Calculated properties

ferroelectric LiNbO3 (R3c), (11-20) surface, 10.3 Å film | PBEsol | CBM depth below vacuum 3.88 eV [expt.: LiNbO3 (R3c): electron affinity 1.5 eV]
Mg3SSe2 (P3m1, trigonal), (11-20) slab, t_film = 8.3 Å | LDA | CBM depth below vacuum 3.68 eV
ordered Hf0.5Ti0.5O2 (P2/c, monoclinic), (001) slab, t_film = 5.1 Å | PBE | CBM depth below vacuum 3.27 eV
beta-germanium nitride, (0001) slab, t_film = 4.6 Å | LDA | CBM depth below vacuum 5.78 eV
tetragonal InTe (I4/mcm), (101) surface, 5.5 Å film | PBE | CBM depth below vacuum 4.25 eV
indium aluminum nitride In2AlN3 (Cmc2_1, orthorhombic), (100) slab, t_film = 5.1 Å | LDA | CBM depth below vacuum 4.68 eV
bismuth selenoiodide (BiSeI) (Pnma, orthorhombic), (010) slab, t_film = 6.3 Å | RPBE | CBM depth below vacuum 4.07 eV [expt.: BiSeI (Pnma): electron affinity 4.1 eV (film, UPS ionisation energy minus the measured optical gap)]
GeTe, (11-20) film, about 13 Å thick, with Cd for the outermost Ge | PBE | CBM depth below vacuum 4.23 eV
ordered Sn0.25Si0.75 (P3m1, trigonal), (11-20) slab, film thickness: 8.1 Å, termination: H | r2SCAN | CBM depth below vacuum 3.15 eV
half-Heusler TiPtGe, (110) slab, t_film = 12.5 Å | rSCAN | CBM depth below vacuum 4.26 eV
indium gallium aluminum arsenide InGa2Al2As5 (I-4m2, tetragonal), (100) slab, t_film = 4.1 Å | revPBE+D3(BJ) | CBM depth below vacuum 3.52 eV
BiTeI, Si substituting for Bi in a sheet, under +0.75% of biaxial strain in its plane, 25% Si | r2SCAN (remark: doubtful) | CBM depth below vacuum 4.70 eV